DFT results

formula, space group, case, method, result, measured
rock salt HgTe, Fm-3m, -, PET-OMat-S (machine-learned potential), formation energy per atom 0.00 eV per atom, HgTe (F-43m): formation enthalpy = -0.165 eV/atom (298 K)
AuBr (gold bromide), -, "2D slab, +3% uniaxial strain in its plane, at right angles to a shortest lattice vector", HSEsol, electron affinity χ 3.06 eV, -
ordered ReS1.25Se0.75, Pm, -1.5% biaxial strain in the (001) plane, PBE+D3(BJ), N(E) within ~0.4 eV of EF 0.278 states/eV per atom; strain energy 6.115 meV/atom; ⟨σ∥⟩ (tension positive) -3.680 GPa, -
Y-Fe-Ni compound Y2Fe5Ni5, Amm2, +3% biaxial strain in the (001) plane, PBE, total magnetic moment per atom 1.17 Bohr magnetons per atom, -
ZrSiO4, F-43m, -, PBE, volume 23.8 Å3/atom, ZrSiO4 (I41/amd): volume = 10.86 Å³/atom (diffraction)
Fe3Sb (iron antimonide), Pm-3m, -, PBE, lowest zone-center optical phonon frequency (negative if imaginary) 117.5 cm-1, -
ordered Mg0.5Zn0.5Te, P3m1, -2.4% biaxial strain in the (0001) plane, HSE06@PBE, calculated band gap 2.35 eV, -
V2WTiO8 (vanadium tungsten titanium oxide), Pm, -, TPSS, calculated band gap 0.00 eV, -
PtSbSe3, C2/m, -, rev-vdW-DF2, average distance from the Se site to its first coordination shell 2.790 Å, -
Tl2CdGeTe4, I-42m, -2% uniaxial strain along [001], PBE, strain energy 1.802 meV/atom; axial stress under uniaxial loading (tensile positive) -0.846 GPa, -
Ge2Si, P-3m1, -, GFN1-xTB (tight binding), lowest zone-center optical phonon frequency (negative if imaginary) 54.56 cm-1, -
Sc2O3 (scandium oxide), R-3c, -, HSE06, calculated band gap 6.08 eV, Sc2O3 (Ia-3): band gap = 6.0 eV (approximate)